Calculations on CaCdAsF (P4/nmm) with DFT-HSE06 yield a calculated band gap of 1.60 eV. With DFT-HSE06, we obtain for KBeAs (C2/m) a calculated band gap of 2.21 eV. With DFT-HSE06, we obtain for CuBS2 (I-42d) a calculated band gap of 2.76 eV. Experiment gives it a band gap of 3.61 eV (powder, UV-Vis diffuse reflectance). Calculations on Br2C3O3Ru (C2/m, No. 12) with DFT-HSE06 yield a calculated band gap of 3.47 eV. Calculations on MoO12Te3 (P-1, No. 2) with DD-RSH-CAM with spin-orbit coupling yield a calculated band gap of 3.88 eV. With DFT-r2SCAN, we obtain for Ru6Si5Ti (Cmmm, No. 65) a calculated band gap of 0.00 eV. With DFT-r2SCAN, we obtain for L12 Al3Lu (Pm-3m, No. 221) a calculated band gap of 0.00 eV. As measured, it has a band gap of 0 eV (a metal, no gap). Calculations on Hf3LiRe2 (P-3m1, No. 164) with DFT-PBEsol yield a calculated band gap of 0.00 eV. Calculations on Cd3GeO5 (P4/nmm, No. 129) with an optimally tuned hybrid with spin-orbit coupling yield a calculated band gap of 2.28 eV. Calculations on BiIn4O16Sb3 (P-1, No. 2) with DFT-HSE06 yield a calculated band gap of 2.09 eV. Calculations on calcium tetrafluoroborate (P4/nnc, No. 126) with GW (G₀W₀@r²SCAN) yield a calculated band gap of 13.67 eV. Calculations on LiGe2N3 (Cmc21) with DFT-r2SCAN yield a calculated band gap of 3.38 eV. Measurements on it find a band gap of 3.9 eV (powder, diffuse reflectance). Calculations on ordered Hf1.5Zr1.5Os (P4/mmm, No. 123) with DFT-r2SCAN yield a calculated band gap of 0.00 eV. With DFT-r2SCAN, we obtain for MgOs2Ta (Fm-3m, No. 225) a calculated band gap of 0.00 eV. With DFT-HSE06, we obtain for HfO3Zr2 (P-62c, No. 190) a calculated band gap of 0.00 eV. With DFT-HSE06, we obtain for trirutile Al2O6Te a calculated band gap of 4.23 eV.